Calculated properties

| compound | space group | system | lab value | functional | remark | result |
|---|---|---|---|---|---|---|
| AuAlAsBr | Cc | gallium on the aluminum site (Ga_{Al}), substituted fraction x = 1/8 | - | GGA-PBEsol | - | length of lattice vector a 9.585 Å; cell length b 9.157 Å; unit cell dimension c 6.456 Å; ⟨d⟩ from the doped site to its 5 NNs 2.655 Å; volume change per atom 0.367 % |
| ordered Ta0.5Nb0.5N | Pmm2 | (010) facet, 13.2 Å slab | - | r²SCAN | - | vacuum work function 4.37 eV |
| ordered PbS0.5Se0.5 | Pmn21 | (100) facet, 8.6 Å slab | - | LDA | - | EA 3.81 eV |
| ordered Hf0.5Ti0.5O2 | I41/a | - | - | GGA-PBEsol | - | largest normal-mode wavenumber at the simulation cell's Brillouin-zone center 771.5 1/cm |
| MnP-type IrSi | Pnma | (001) surface, 12.6 Å film | - | GGA-PBE | - | avg. NN distance rNN 2.406 Å; film thickness measured between the outermost atomic centers 11.39 Å; shortest interatomic distance d_min 2.391 Å |
| Ni2Cu3 | - | (001) slab, ~13 Å thick ({110} of the parent cubic lattice), outermost Ni replaced by Pt | - | GGA-PBEsol | - | vacuum work function 5.49 eV |
| alpha-cristobalite silica | - | (100) facet, 10.1 Å slab | - | GGA-PBEsol | - | avg. NN distance rNN 1.618 Å; shortest interatomic distance d_min 1.529 Å |
| CuPt-type In0.5Ga0.5P | - | (11-20) facet, 4.0 Å slab | - | LDA | - | IP 5.69 eV |
| Hf3ZrCN | Amm2 | (010) facet, 3.8 Å slab | - | GGA-PBEsol | - | DOS within ~0.2 eV of EF 0.964 states/eV per atom |
| beta-silicon nitride | P63/m | - | formation enthalpy -828 kJ/mol, or -1.226 eV/atom (powder, 298.15 K, fluorine combustion calorimetry) | LDA | - | formation enthalpy -1.47 eV per atom |
| FeSn2 | I4/mcm | (101) surface, 6.1 Å film | - | r²SCAN | not the ground state; doubtful | vacuum work function 4.23 eV |
| YSc2N3 | C2/m | neutral scandium vacancy (V_{Sc}) (site 1 of 2), periodic cell with 24 atoms | - | r²SCAN | doubtful: the moment doesn't fit the electron count, so bands are partly filled on this k-mesh | net spin magnetization integrated over the cell 2.874 μ_B; largest local magnetic moment (spin contribution) 0.411 μ_B |
| In2AlAs2Sb | Imm2 | lead on the indium site (Pb_{In}) (next to 4 As), substituted fraction x = 1/10 | - | GGA-PBE | doubtful: it includes the strain energy of another functional's geometry | ΔE_sub 0.86 eV |
| δ′-dititanium nitride | - | (100) facet, 6.2 Å slab | - | GGA-PBEsol | - | avg. NN distance rNN 2.008 Å; film thickness measured between the outermost atomic centers 4.388 Å; shortest interatomic distance d_min 1.947 Å |
| ordered Sb2S1.5Se0.5Te | - | atomically thin sheet | - | r²SCAN+D3(BJ) | doubtful | EA 4.39 eV |
| Pb5SSe2Te2 | R3m | - | - | GGA-PBEsol | - | calculated Eg^dir 0.385 eV |
| LiIO3 | P63 | W substituting for I, 1 in 6 | - | GGA-PBE | - | ⟨d⟩ from the doped site to its 3 NNs 1.806 Å; volume change per atom 1.916 % |
| Na6TlBi | R-3m | - | - | GGA-PBE | - | DOS within ~0.4 eV of EF 0.377 states/eV per atom |
| 2H-tungsten disulfide | - | chromium on the tungsten site (Cr_{W}), substituted fraction x = 1/8 | undoped WS2 (P63/mmc): band gap 1.3 eV (approximate) | B3LYP | doubtful | calculated widest DOS gap near the Fermi level EF 1.505 eV; calculated energy separation between the highest filled and lowest empty states 1.505 eV |
| Zr5CuPb3 | P63/mcm | Ni substituting for Cu, 1 in 4 | - | GGA-PBEsol | - | DOS within ~0.4 eV of EF 0.807 states/eV per atom |
| MgO | Fm-3m | (110) surface, 9.0 Å film | MgO (Fm-3m): mean surface energy 1.2 J/m² (approximate) | LAK | doubtful: it includes the strain energy of another functional's geometry | surface formation energy 2.42 J/m² |
| wurtzite zinc sulfide | P63mc | neutral sulfur vacancy (V_{S}), -0.5% biaxial strain in the (0001) plane, 36-atom supercell | undoped ZnS (2H, P63mc): band gap 3.91 eV (2 K, gap at Gamma) | GGA-PBE | - | calculated widest DOS gap near the Fermi level EF 2.026 eV; calculated energy separation between the highest filled and lowest empty states 2.026 eV |
| SrMgHf2O6 | I-42m | - | - | SevenNet-0 (machine-learned potential) | - | largest normal-mode wavenumber at the simulation cell's Brillouin-zone center 824.0 1/cm |
| W2MoS3Se3 | Cm | atomically thin sheet, 1-layer slab | - | PBE+D3(BJ) | - | cleavage energy 0.53 J/m² |